Within DFT (PBEsol), cubic Ba2TiPbO6 (Fm-3m) is found to have a bulk modulus B of 147 GPa.

Within DFT-LDA, rhombohedral YSb3Te6 (R3m) (remark: doubtful: the gap is so narrow that the bands may be inverted) is found to have a mh* (harmonic average over directions) of 0.141 m_e.

In2GaAlO6 (P-6m2) was studied in PW91, where its atomic volume equals 11.7 Å³/atom.

Within PBE+D3(BJ), hexagonal B4N3P (P-6m2) is found to have a bulk modulus B of 107 GPa.

PtAgCuAl (Pmmm) (-1% biaxial strain in the (001) plane) was studied in PBE+SOC, where its density of states within about 0.2 eV of the Fermi energy equals 0.366 states/eV per atom and its average vF equals 6.988 10⁵ m/s.

trigonal GaAl2NP2 (P3m1) was studied in vdW-DF-C09, where its atomic volume equals 17.3 Å³/atom.

trigonal ordered Ge0.25Si0.75O2 (P3) was studied in SevenNet-0+D3(BJ) (machine-learned potential), where its enthalpy of formation equals -2.53 eV atom⁻¹.

monoclinic ordered Sc2Se1.5Te1.5 (C2) was studied in optB86b-vdW, where its atomic volume equals 25.8 Å³/atom.

Within GFN1-xTB (tight binding), trigonal CSi5 (P3m1) is found to have an elastic tensor component C44 of 45.05 GPa, a ν_VRH of 0.293, a HV (empirical estimate) of 6.636 GPa, a polycrystalline longitudinal sound velocity of 8.075 km/s, an aggregate shear-wave velocity VS of 4.366 km/s and an elastic Debye temperature θD of 550.5 K.

Within rVV10, trigonal WMo3Se2Te6 (P3m1) (+2.4% (0001) biaxial strain, out-of-plane dimension fixed) is found to have a total energy per atom referenced to zero strain of 13.69 meV/atom and an avg. in-plane stress (+ = tension) of 3.431 GPa.

cubic Ir3In (Pm-3m) was studied in AM05, where its lowest zone-center optical phonon frequency (negative if imaginary) equals 101.2 cm-1.

Within GFN1-xTB (tight binding), an atomically thin sheet of ordered W0.5Mo0.5Se2 is found to have an effective mass of electrons of 0.58 m_e.

Within PET-MAD-S 1.6 (machine-learned potential), trigonal TaC (tantalum carbide) (P3m1) (at 8 GPa) is found to have an atomic volume of 13.5 Å³/atom. Measurements on TaC (Fm-3m) at ambient pressure find a volume of 11.04 Å³/atom (diffraction).

Within DFT (PBE), A15 V3Al (remark: doubtful: the cell is unstable against strain in DFT) is found to have an elastic tensor component C11 of 210.9 GPa, an elastic tensor component C12 of 143.2 GPa and an elastic tensor component C44 of -0.02 GPa.

rhombohedral ordered Si2.5Sn0.5C2 (R3m) (at 10 GPa) was studied in DFT (PBEsol), where its calculated band gap equals 0.00 eV.

rhombohedral Li4CaCdGe2 (R-3m) (under biaxial strain of +2% in the (0001) plane) was studied in DFT (PBE), where its atomic volume equals 18.6 Å³/atom.